Calculated properties

compound, symmetry, case, theory, V/N [Å³ per atom], measured
Ti2InC, P63/mmc, at 6 GPa, CHGNet 0.3.0 (machine-learned potential), 14.6, -
rhombohedral HfNb₂VC₄, R3m, ε_biax = +1% in the (0001) plane, MACE-MPA-0 (machine-learned potential), 11.2, -
α-quartz SiO2, P3121, -, Vashishta (force field), 12.6, volume = 12.55 Å³/atom (diffraction)
monoclinic AgCd₂FeTe₄, Cm, -, DFT-PBE, 32.9, -
orthorhombic MoSnS₄, Cmmm, 2 GPa, DFT-r2SCAN, 20.7, -
chalcopyrite copper gallium selenide, -, ε_biax = -0.8% in the (001) plane, DFT (LDA), 21.0, "unstrained CuGaSe2 (I-42d): volume = 21.76 Å³/atom (293 K, diffraction)"
trigonal HfZrS₄, P3̄m1, -, MACE-MPA-0+D3(BJ) (machine-learned potential), 21.8, -
CdI2-type hafnium diselenide, -, -, optB88-vdW, 25.7, -
Sc3AlO6, R3, -, DFT-PBEsol, 10.7, -
beta-Fe₂PO₅, -, -, DFT-r2SCAN, 11.1, "volume = 11.13 Å³/atom (17 K, diffraction)"
orthorhombic Ag₃Al₅, Amm2, uniaxial strain ε = +0.75% along [001], DFT-PBEsol, 16.3, -
cubic perovskite barium titanium oxide, -, -, DFT (LDA), 12.3, "volume = 13.14 Å³/atom (298 K, diffraction)"
rhombohedral Sc₄InN₅, R3̄m, -, DFT-PBEsol, 11.5, -
orthorhombic Nd₂NiO₄, Fmmm, 10 GPa, DFT-PBEsol, 11.6, Nd2NiO4 (Cmce) at ambient pressure: volume = 13.00 Å³/atom (diffraction)
trigonal Al₂NP, P3m1, -, DFT (LDA), 14.7, -
MnCr2O5, Cmcm, -, PBE+U, 11.3, -
orthorhombic SnSi₃, Fmm2, ε_biax = -0.75% in the (010) plane, SevenNet-l3i5 (machine-learned potential), 24.8, -
anatase titania, I4₁/amd, -, GFN1-xTB (tight binding), 10.2, "volume = 11.35 Å³/atom (298 K, diffraction)"
monoclinic TiSi₂O₆, C2, ε_biax = -0.75% in the (001) plane, rigid-ion Morse (force field), 14.2, -
rhombohedral SnZnS₂, R3m, ε_biax = -1.2% in the (0001) plane, rev-vdW-DF2, 24.3, -
Ga4AlPSb4, Cm, -, DFT-PBE, 28.0, -
monoclinic WV₅N₆, C2/m, -, DFT-PBE, 9.0, -
WMoS6, P4mm, -, PET-OMAD-S (machine-learned potential), 28.4, -
ZrN, P63/mmc, -, rev-vdW-DF2, 12.0, ZrN (Fm-3m): volume = 11.99 Å³/atom (diffraction)
Ru, Fm-3m, at 4 GPa, EAM (force field), 14.1, Ru (P63/mmc) at ambient pressure: volume = 13.55 Å³/atom (diffraction)
spinel nickel germanate, -, ↑↓↑↓ spin stacking of (001) planes, DFT-PBEsol, 9.9, -
AlB3N3P, Cm, -, GFN1-xTB (tight binding), 11.5, -
monoclinic RuCoB₂, P2₁/m, -, DFT-PBEsol, 8.6, -
δ′-LiAl3, Pm-3m, -, r2SCAN+D3(BJ)-ATM, 15.8, -
tetragonal CsLiSnN₂, P4̄m2, ε_biax = +0.5% in the (001) plane, PBEsol+D3(BJ), 18.8, -
In3GaSe4, I422, -1.2% biaxial strain in the (110) plane, PET-MAD-S 1.6 (machine-learned potential), 26.8, -
rhombohedral CdSnN₂ (cadmium tin nitride), R3m, -, PBE+D3(BJ), 16.0, -